- CaLa2PbO6 (R-3): HSE06+BSE (remark: doubtful) binding energy of the lowest direct exciton 0.657 eV, energy of the lowest bright exciton 4.210 eV, refractive index at 589 nm with excitons 2.172
- V₆Cr₂Mo₃In (Immm, no. 71), at 6 GPa: SCAN+rVV10 calculated band gap 0.00 eV
- CaGeTe₂ (P4/mmm, no. 123): PBEsol mean electron mass 0.12 electron masses
- A15 Zr₃Sn: PBEsol volume 21.5 Å³ per atom [measured: volume = 22.31 Å³/atom (diffraction)]
- FePtNi₁₄ (Amm2, no. 38): PBEsol lattice constant a 8.093 Å, lattice constant b 4.972 Å, lattice constant c 8.591 Å, density 10.30 g/cm³, mean distance to the nearest neighbour 2.453 Å, shortest distance from Fe to its first shell of neighbours 2.474 Å
- V₁₁Co (Immm, no. 71), +2.4% uniaxial strain along [001]: optB86b-vdW density of states within about 0.4 eV of the Fermi level 1.326 states/eV per atom
- FeRuPt₄Ni₄ (P4mm, no. 99): PET-OMat-S (machine-learned potential) volume 13.2 Å³ per atom
- CuFeBr2I2 (P1), +2% biaxial strain in the (010) plane: SCAN0 (remark: doubtful: the step to a band edge, which was taken from another method's bands, may not hold here) calculated band gap 2.89 eV
- RuPd₈ (I4/mmm, no. 139): PET-OMat-S (machine-learned potential) lowest optical phonon at the zone centre (negative if imaginary) 109.6 cm⁻¹
- MgMnRhPt (F-43m): r2SCAN lattice constant a 6.171 Å, density 10.66 g/cm³, mean distance to the nearest neighbour 2.672 Å
- monoclinic Ag₂CO₃, +1.5% uniaxial strain along [100], other dimensions held: HSE06 calculated smallest direct gap 2.686 eV
- In₇PAs₄Sb₂ (R3m, no. 160): GAM calculated band gap 0.00 eV
- Fe₃Pt₅CoNi (Pm, no. 6): r2SCAN (remark: doubtful: it includes the strain energy of another functional's geometry) energy of formation -0.29 eV per atom
- NaMnSb₂ (P4/nmm, no. 129): r2SCAN (remark: doubtful) lattice constant c 11.95 Å
- NaAlSTe (I2₁2₁2₁, no. 24): HSE06 (remark: doubtful: it includes the strain energy of another functional's geometry) energy of formation -1.05 eV per atom
- BaSrMgGa2P4 (Cm): PBEsol energy of formation -0.74 eV per atom
- K₂Ti₄O₉ (C2/m, no. 12), at 12 GPa: HSE06 calculated band gap 5.02 eV [measured: K2Ti4O9 (C2/m) at ambient pressure: band gap = 3.54 eV (optical absorption edge)]
- Fe₃Cu₃C₂ (R32, no. 155): PBEsol net moment 0.47 μB per atom
- LaYMn₄Si₄ (Cmmm, no. 65): HISS net moment 1.63 μB per atom
- VCo (Pm3̄m, no. 221), -1.5% uniaxial strain along [111]: LDA net moment 0.83 μB per atom
- Rb (Im-3m): PBEsol+D3 density of states within about 0.2 eV of the Fermi level 0.886 states/eV per atom, mean Fermi velocity 7.293 10⁵ m/s, shear modulus (Hill average) 1.33 GPa, Young's modulus (Hill average) 3.55 GPa, elastic constant C11 4.22 GPa, elastic constant C12 3.17 GPa [measured: shear modulus = 0.91 GPa (bcc), Young's modulus = 2.35 GPa (bcc, 300 K, annealed), C11 = 2.96 GPa (bcc), C12 = 2.44 GPa (bcc)]
- YAgSSe (P2₁, no. 4), at 4 GPa: optB88-vdW calculated band gap 1.07 eV
- Ca₂RuNbO₆ (C2/m, no. 12): MACE-MPA-0 (machine-learned potential) energy of formation -2.51 eV per atom
- In₃S₄ (Fd3̄m, no. 227), +1% uniaxial strain along [001]: r2SCAN volume 24.2 Å³ per atom [measured: unstrained In3S4 (Fd-3m): volume = 22.02 Å³/atom (diffraction)]
- Zr₂PdS₆ (P1̄, no. 2): LDA (remark: doubtful) mean electron mass 0.40 electron masses
- InPd₄BiSb₂ (Cm, no. 8), Imm2 order: r2SCAN density of states within about 0.4 eV of the Fermi level 0.438 states/eV per atom
- CsK₂F₃ (P3̄m1, no. 164): PBEsol energy of formation -2.68 eV per atom
- GeSi₆C (R3m, no. 160): MACE-MPA-0 (machine-learned potential) volume 18.3 Å³ per atom
- FePt₃Cu₂ (P4/mmm, no. 123): LDA (remark: doubtful: it includes the strain energy of another functional's geometry) energy of formation -0.08 eV per atom
- SnTiSe₄ (P4̄2c, no. 112), on the lattice of SnGeSe4: r2SCAN reflectance at 589 nm 32.95 %, refractive index at 589 nm 3.511, extinction coefficient at 589 nm 0.772, refractive index at 193 nm 1.797, extinction coefficient at 193 nm 1.364
- CsIF₆ (R3̄m, no. 166): SevenNet-0 (machine-learned potential) energy of formation -1.91 eV per atom
- LiFeI₄ (P2/m, no. 10), spins alternating (001) planes: vdW-DF-cx (remark: doubtful: a label or description may not fit the structure that was computed) net moment 0.00 μB per atom